First-principles data

Within LDA, an isolated sheet of gamma-GaSe (1L nanosheet) is found to have an ionization potential of 5.8 eV. As measured, GaSe (P-6m2) has an ionisation energy of 5.4 eV (ultraviolet photoemission in ultrahigh vacuum).
LaAc (P4/mmm) was studied in PBEsol (remark: doubtful: the cell and its end members may not have kept one structure), where its energy of mixing from Ac and La in the Fm-3m structure equals 9.019 meV/atom.
An isolated sheet of SnGeSb4Te8 (C2/m, monoclinic) (2-layer-thick film) was studied in HSE06@PBE, where its calculated band gap equals 0.6 eV.
The (010) surface of orthorhombic BaCl2 (t_film = 7.1 Å) was studied in PBE, where its electron affinity equals 2.2 eV.
Within PBEsol, the (010) surface of MgZnO2 (Pmc21, orthorhombic) (t_film = 11.2 Å) is found to have an electron affinity of 3.5 eV.
The (110) surface of CoCuAl (F-43m) (9.8 Å film) was studied in PBE (remark: doubtful: the cells may differ in a second way, such as a distortion that only some of them made, so their differences needn't come from the stated change), where its net moment equals 0.3 μB per atom.
InSbTe3 (R3m, rhombohedral) was studied in PBE+D3(BJ), where its volume equals 31 Å³ per atom.
Within LDA, BiInSe3 (C2/m, monoclinic) is found to have a lowest optical phonon at the zone centre (negative if imaginary) of 44.24 cm⁻¹.
Nb substituting for W in WMoGe2Si2 (P4mm) (1 in 4) was studied in PBEsol (remark: doubtful: it includes the strain energy of another functional's geometry), where its substitution energy equals -0.8 eV.
An isolated sheet of rhombohedral MoS2 (2-layer-thick film) was studied in PBE+D3(BJ) (remark: doubtful), where its ionization potential equals 5.3 eV. In the lab, MoS2 (2H monolayer, P63/mmc) shows an ionisation energy of 6.02 eV (monolayer, UPS).
Within PBE, the (10-10) surface of Ta2V3Si (P63/mmc) (8.6 Å film) is found to have a surface energy of 2.7 J/m².
Within MEAM (force field), the (100) surface of Mn2Fe3 (C2/m, monoclinic) (t_film = 6.9 Å) is found to have a surface energy of 1.9 J/m².
A neutral vacant Ga site (Vac_{Ga}) in MgScGaO4 (Imma, orthorhombic) (relative to the pure elements, supercell of 28 atoms) was studied in SevenNet-l3i5 (machine-learned potential), where its defect formation energy equals 8.0 eV.
A neutral Ge interstitial in PbGeSi14 (P-42m) (32-atom cell) was studied in GFN1-xTB (tight binding), where its calculated gap between filled and empty levels equals 0.000 eV.
Within WC, TaVH (Cm, monoclinic) (remark: doubtful: it includes the strain energy of another functional's geometry) is found to have an energy of formation of -0.2 eV per atom.
Within PBE, the (11-20) surface of CdSnMoO6 (P312, trigonal) (t_film = 10.7 Å) is found to have a calculated smallest direct gap of 1.914 eV.
The (001) surface of orthorhombic perovskite SrRuO3 (t_film = 11.1 Å) was studied in PBE, where its density of states within about 0.2 eV of the Fermi level equals 1.010 states/eV per atom.
Within PBE, Mg4SO3 (Pm-3m, cubic) is found to have an energy of formation of -2.1 eV per atom.
CoNi3GeSi3 (Imm2, orthorhombic) was studied in AM05 (remark: doubtful: it includes the strain energy of another functional's geometry), where its energy of mixing from Ni4GeSi3 and Co4GeSi3 in the Amm2 structure equals -30.71 meV/atom.
FeNiPt2 (P4/mmm) was studied in EAM (force field) (remark: doubtful: the cell and its end members may not have kept one structure), where its energy of mixing from FeNi3 and FePt3 in the Pm-3m structure equals -73.36 meV/atom.
A sheet of TlGaSSe was studied in r2SCAN, where its calculated widest gap near the Fermi level equals 0.746 eV and its calculated gap between filled and empty levels equals 0.746 eV.
Within PBEsol+D3(BJ), Mg2HgZn2Te5 (R3m) is found to have a hole mass (harmonic mean over directions) of 0.222 m_e.
Within r2SCAN, a neutral vacant Cd site (Vac_{Cd}) in Cd3ZnS4 (P-43m, cubic) (relative to the pure elements, supercell of 32 atoms) is found to have a defect formation energy of 4.5 eV.
Ge2ZrTiO8 (P2, monoclinic) was studied in revTPSS (remark: doubtful: it includes the strain energy of another functional's geometry), where its energy of formation equals -2.4 eV per atom.
Within PET-MAD-S 1.6 (machine-learned potential), TaNbAsP (Imm2) is found to have a volume of 17 Å³ per atom.
K6BiSbS8 (Cm, monoclinic) was studied in PBE0 (remark: doubtful: it includes the strain energy of another functional's geometry), where its energy of mixing from K3SbS4 and K3BiS4 in the Cmc21 structure equals 0.485 meV/atom.
Cu replacing Zn (Cu_{Zn}) in Mg2ZnS3 (Immm, orthorhombic) (substitution level 1/5) was studied in revPBE+D3, where its calculated widest gap near the Fermi level equals 1.270 eV and its calculated gap between filled and empty levels equals 0.000 eV.
Neutral antisite Ge on the Si sublattice (Ge_{Si}) in Ru4GeSi3 (R3, rhombohedral) (32 atoms per supercell) was studied in r2SCAN, where its calculated widest gap near the Fermi level equals 0.259 eV and its calculated gap between filled and empty levels equals 0.259 eV.
Pb2TeSe (Pmc21, orthorhombic) was studied in PBEsol, where its lattice constant a equals 4.438 Å, its lattice constant b equals 4.439 Å, its lattice constant c equals 12.70 Å, its density equals 8.242 g/cm³, its mean distance to the nearest neighbour equals 3.030 Å and its shortest distance between two atoms equals 2.949 Å.
TaNb3O10 (Pm, monoclinic) was studied in MACE-MPA-0 (machine-learned potential), where its volume equals 18 Å³ per atom.
Within MACE-MPA-0+D3(BJ) (machine-learned potential), BaHgO2 (R-3m, rhombohedral) is found to have a volume of 24 Å³ per atom. When BaHgO2 (P6322) is measured, the volume is 20.59 Å³/atom (diffraction).
The (100) surface of trirutile-type MgBi2O6 (t_film = 9.7 Å) was studied in PBEsol, where its ionization potential equals 7.8 eV.